First-principles data

crystal	space group	case	functional	remark	result	lab value
mercury copper bromide HgCuBr₂	P4̄m2	-	PBE+D3(BJ)	-	formation energy -0.05 eV per atom	-
hafnium zirconium selenide HfZrSe₄	P4̄m2	-	PBEsol	-	formation energy -1.07 eV per atom	-
lithium tantalum niobium oxide Li₂TaNbO₆	R3̄	-	r2SCAN	doubtful: it includes the strain energy of another functional's geometry	formation energy -2.90 eV per atom	-
Al₂PAs	R3m	-	r2SCAN	-	volume 21.7 Å³ per atom	-
lanthanum bismuth ruthenium oxide LaBiRu₂O₆	R32	-	MACE-MPA-0 (machine-learned potential)	without LO-TO splitting	highest zone-center phonon 482 cm⁻¹	-
barium niobium tin selenide Ba₂NbSnSe₆	P4/mmm	-	SevenNet-l3i5 (machine-learned potential)	without LO-TO splitting	highest zone-center phonon 228 cm⁻¹	-
GeSi₂C₂Sn	Cm	+1.5% isotropic strain within the (100) plane	PBEsol	-	computed band gap 0.00 eV	-
hafnium silicate (HfSiO₄)	Pmc2₁	-	PBE	-	volume 20.3 Å³ per atom	HfSiO4 (I41/amd): volume = 10.73 Å³/atom (diffraction)